First-principles data

PBEsol predicts that Hf₂MoTiO₈ (No. 6) (remark: not the ground state) has a theoretical density of 8.092 g cm⁻³, an average nearest-neighbor distance of 2.008 angstrom, a length of lattice vector a of 5.267 angstrom, a length of lattice vector b of 3.351 angstrom, a lattice parameter c of 7.547 angstrom and an angle between the a and c axes of the conventional cell of 104.4 °.
PBEsol predicts that PbSnO3 (Pnma) has a theoretical density of 9.195 g cm⁻³, an average nearest-neighbor distance of 2.164 angstrom, a length of lattice vector a of 5.762 angstrom, a length of lattice vector b of 8.133 angstrom, a lattice parameter c of 5.764 angstrom and a mean distance d_avg of the 6 nearest atoms from the Sn site of 2.075 angstrom. Experiment gives PbSnO3 (phase not stated) a density of 8.1 g/cm³.
r2SCAN gives SrCaTi2O6 (Imm2) a theoretical density of 4.558 g cm⁻³, an average nearest-neighbor distance of 2.038 angstrom, a length of lattice vector a of 5.482 angstrom, a length of lattice vector b of 7.711 angstrom, a lattice parameter c of 5.505 angstrom and a mean distance d_avg of the 6 nearest atoms from the Ti site of 1.960 angstrom.
PBE gives Mg₂TiGeSe₆ (No. 146) a theoretical density of 4.621 g cm⁻³, an average nearest-neighbor distance of 2.573 angstrom, a length of lattice vector a of 6.630 angstrom, a lattice parameter c of 18.21 angstrom and a mean distance d_avg of the 4 nearest atoms from the Se site of 2.667 angstrom.
PBE predicts that Li₂NiP₂O₇ (No. 74) has a theoretical density of 2.751 g cm⁻³, an average nearest-neighbor distance of 1.644 angstrom, a length of lattice vector a of 6.467 angstrom, a length of lattice vector b of 13.04 angstrom, a lattice parameter c of 7.057 angstrom and a mean distance d_avg of the 4 nearest atoms from the Ni site of 1.900 angstrom.
PBEsol predicts that MnFe₄Pt₅ (No. 10) (remark: not the ground state) has a theoretical density of 15.34 g cm⁻³, an average nearest-neighbor distance of 2.644 angstrom, a length of lattice vector a of 6.549 angstrom, a length of lattice vector b of 2.712 angstrom, a lattice parameter c of 7.890 angstrom and an angle between the a and c axes of the conventional cell of 104.5 °.
PBE gives Ca2SnTiO6 (P4/mmm) a theoretical density of 4.513 g cm⁻³, an average nearest-neighbor distance of 2.116 angstrom, a length of lattice vector a of 3.986 angstrom, a lattice parameter c of 7.936 angstrom and a mean distance d_avg of the 12 nearest atoms from the Ca site of 2.815 angstrom.
PBE gives BaCaHf₂O₆ (No. 123) a theoretical density of 7.263 g cm⁻³, an average nearest-neighbor distance of 2.238 angstrom, a length of lattice vector a of 4.162 angstrom, a lattice parameter c of 8.321 angstrom and a mean distance d_avg of the 12 nearest atoms from the Ca site of 2.902 angstrom.
PBE gives 2H delafossite AlCuO₂ a theoretical density of 4.957 g cm⁻³, an average nearest-neighbor distance of 1.895 angstrom, a length of lattice vector a of 2.882 angstrom, a lattice parameter c of 11.41 angstrom and a mean distance d_avg of the 6 nearest atoms from the Al site of 1.925 angstrom. Measurements on it find a = 2.863, c = 11.314 Å. Measurements on AlCuO2 (rhombohedral, R-3m) find a density of 5.104 g/cm³ (X-ray).
PBEsol gives ordered Ge₀.₂₅Sn₀.₇₅O₂ (No. 115) a theoretical density of 5.942 g cm⁻³, an average nearest-neighbor distance of 1.988 angstrom, a length of lattice vector a of 3.946 angstrom, a lattice parameter c of 9.993 angstrom and a mean distance d_avg of the 4 nearest atoms from the Sn site of 2.041 angstrom.
PBEsol gives ordered HgSe₀.₅Te₀.₅ (No. 166) a theoretical density of 10.07 g cm⁻³, an average nearest-neighbor distance of 2.899 angstrom, a length of lattice vector a of 4.127 angstrom, a lattice parameter c of 20.38 angstrom and a mean distance d_avg of the 6 nearest atoms from the Hg site of 2.927 angstrom.
PBEsol gives ordered Si₀.₅Sn₀.₅ (No. 186) a theoretical density of 4.521 g cm⁻³, an average nearest-neighbor distance of 2.593 angstrom, a length of lattice vector a of 4.228 angstrom, a lattice parameter c of 6.964 angstrom and a minimum pair distance r_min around Sn sites of 2.593 angstrom.
PBEsol gives palladium(II) selenide (No. 225) a theoretical density of 8.773 g cm⁻³, an average nearest-neighbor distance of 2.598 angstrom, a length of lattice vector a of 5.197 angstrom and a minimum pair distance r_min around Pd sites of 2.598 angstrom. Measurements on PdSe (P42/m) find a density of 7.8 g/cm³.
LDA gives ordered Hf₀.₅Zr₀.₅S₂ (No. 115) a theoretical density of 5.664 g cm⁻³, an average nearest-neighbor distance of 2.510 angstrom, a length of lattice vector a of 4.320 angstrom, a lattice parameter c of 6.253 angstrom and a mean first-shell distance at the S site of 2.866 angstrom.
PBE gives MgMn₆Sn₆ (No. 191) a theoretical density of 7.676 g cm⁻³, an average nearest-neighbor distance of 2.754 angstrom, a length of lattice vector a of 5.445 angstrom, a lattice parameter c of 8.983 angstrom and a mean distance d_avg of the 20 nearest atoms from the Mg site of 3.347 angstrom. When it is measured, a = 5.52, c = 9.043 Å (powder XRD).
PBEsol predicts that NiRu₃Al₃ (No. 8) has a theoretical density of 8.100 g cm⁻³, an average nearest-neighbor distance of 2.499 angstrom, a length of lattice vector a of 10.19 angstrom, a length of lattice vector b of 2.871 angstrom, a lattice parameter c of 6.368 angstrom and an angle between the a and c axes of the conventional cell of 103.0 °.
PBEsol gives InIO₃ (No. 173) a theoretical density of 6.359 g cm⁻³, an average nearest-neighbor distance of 2.224 angstrom, a length of lattice vector a of 5.454 angstrom, a lattice parameter c of 5.874 angstrom and a mean distance d_avg of the 6 nearest atoms from the In site of 2.243 angstrom.
LDA predicts that ordered Al₀.₂₅Ga₀.₇₅P (No. 8) has a theoretical density of 3.779 g cm⁻³, an average nearest-neighbor distance of 2.338 angstrom, a length of lattice vector a of 14.20 angstrom, a length of lattice vector b of 3.814 angstrom, a lattice parameter c of 6.601 angstrom and an angle between the a and c axes of the conventional cell of 117.7 °.
PBE gives K₃TiF₇ (No. 127) a theoretical density of 2.646 g cm⁻³, an average nearest-neighbor distance of 2.212 angstrom, a length of lattice vector a of 8.043 angstrom, a lattice parameter c of 5.785 angstrom and a mean first-shell distance at the K site of 2.907 angstrom.
LDA gives Cs₂LiYF₆ (No. 225) a theoretical density of 5.063 g cm⁻³, an average nearest-neighbor distance of 2.301 angstrom, a length of lattice vector a of 8.545 angstrom and a mean distance d_avg of the 6 nearest atoms from the Li site of 2.116 angstrom.
PBE gives Mg2ZrTiO6 (Amm2) a theoretical density of 3.390 g cm⁻³, an average nearest-neighbor distance of 1.930 angstrom, a length of lattice vector a of 3.800 angstrom, a length of lattice vector b of 7.633 angstrom, a lattice parameter c of 9.581 angstrom and a mean distance d_avg of the 8 nearest atoms from the Mg site of 2.537 angstrom.
PBEsol gives In₂AlN₃ (No. 71) a theoretical density of 7.355 g cm⁻³, an average nearest-neighbor distance of 2.167 angstrom, a length of lattice vector a of 3.134 angstrom, a length of lattice vector b of 4.516 angstrom, a lattice parameter c of 9.527 angstrom and a mean distance d_avg of the 6 nearest atoms from the In site of 2.287 angstrom.
PBEsol gives SnCd₄SeTe₄ (No. 160) a theoretical density of 7.182 g cm⁻³, an average nearest-neighbor distance of 2.960 angstrom, a length of lattice vector a of 4.227 angstrom, a lattice parameter c of 51.90 angstrom and a mean distance d_avg of the 6 nearest atoms from the Cd site of 2.974 angstrom.
PBE predicts that GeGa (No. 119) has a theoretical density of 6.145 g cm⁻³, an average nearest-neighbor distance of 2.683 angstrom, a length of lattice vector a of 5.169 angstrom, a lattice parameter c of 2.879 angstrom and a mean distance d_avg of the 6 nearest atoms from the Ge site of 2.748 angstrom.